{"compound": "hexagonal MnMoN2", "space_group": "P6_3/mmc", "method": "r²SCAN", "mean atomic volume [Å³ per atom]": 10.0}
{"compound": "LuWO4", "space_group": "P-1", "method": "r2SCAN+U+rVV10", "mean atomic volume [Å³ per atom]": 12.2}
{"compound": "cubic Zn3BeTe4", "space_group": "P-43m", "method": "r2SCAN+rVV10", "mean atomic volume [Å³ per atom]": 26.6}
{"compound": "tetragonal Sc2MgHf", "space_group": "P4/mmm", "method": "r²SCAN", "mean atomic volume [Å³ per atom]": 23.4}
{"compound": "tetragonal Ta3Pt4", "space_group": "I4/mmm", "method": "r²SCAN", "mean atomic volume [Å³ per atom]": 16.4}
{"compound": "tetragonal Ti2TaSi2", "space_group": "P4/mbm", "method": "r²SCAN", "mean atomic volume [Å³ per atom]": 15.2}
{"compound": "tetragonal Zn2SiSe4", "space_group": "I-4", "method": "r2SCAN+rVV10", "mean atomic volume [Å³ per atom]": 22.8}
{"compound": "monoclinic Ag2ZrF7", "space_group": "C2/c", "method": "r2SCAN+rVV10", "mean atomic volume [Å³ per atom]": 11.7}
{"compound": "Sc4GeS2", "space_group": "Pnma", "method": "r²SCAN", "mean atomic volume [Å³ per atom]": 19.0}
{"compound": "chalcopyrite magnesium germanium diarsenide", "method": "r2SCANh", "mean atomic volume [Å³ per atom]": 24.5}
{"compound": "Y2Ti2O5S2", "space_group": "I4/mmm", "method": "r²SCAN", "mean atomic volume [Å³ per atom]": 14.8}
{"compound": "orthorhombic Zr5Cu6", "space_group": "Cmmm", "method": "r²SCAN", "mean atomic volume [Å³ per atom]": 16.9}
{"compound": "monoclinic HfTeSe4", "space_group": "P2/m", "method": "HSE06+D3", "mean atomic volume [Å³ per atom]": 25.0}
{"compound": "Sc5Zn2Sb", "space_group": "Cmcm", "method": "r²SCAN", "mean atomic volume [Å³ per atom]": 21.6}
{"compound": "rhombohedral La2OSeF2", "space_group": "R-3m", "method": "r²SCAN", "mean atomic volume [Å³ per atom]": 18.5}
{"compound": "orthorhombic Li3CuS2", "space_group": "Ibam", "method": "rev-vdW-DF2", "mean atomic volume [Å³ per atom]": 16.0}
{"compound": "hexagonal Mo2InN", "space_group": "P6_3/mmc", "method": "r²SCAN", "mean atomic volume [Å³ per atom]": 15.1}
{"compound": "half-Heusler NbCoSb", "method": "r²SCAN", "mean atomic volume [Å³ per atom]": 17.5}
{"compound": "trigonal Ag2InAlO4", "space_group": "P-3m1", "method": "r²SCAN", "mean atomic volume [Å³ per atom]": 12.8}
{"compound": "monoclinic Cs4Sb2O5", "space_group": "Cm", "method": "r2SCAN+rVV10", "mean atomic volume [Å³ per atom]": 26.4}
{"compound": "hexagonal BaGeTeO6", "space_group": "P-6c2", "method": "r2SCAN+rVV10", "mean atomic volume [Å³ per atom]": 14.5}
{"compound": "monoclinic Ca2(O2)Cl2", "space_group": "C2/m", "method": "r²SCAN", "mean atomic volume [Å³ per atom]": 20.0}
{"compound": "tetragonal Ca2VO4", "space_group": "I4/mmm", "method": "r²SCAN", "mean atomic volume [Å³ per atom]": 11.8}
{"compound": "B2 cadmium monoxide", "method": "r²SCAN", "mean atomic volume [Å³ per atom]": 12.1, "measured": "CdO (Fm-3m): volume = 12.94 Å³/atom (diffraction)"}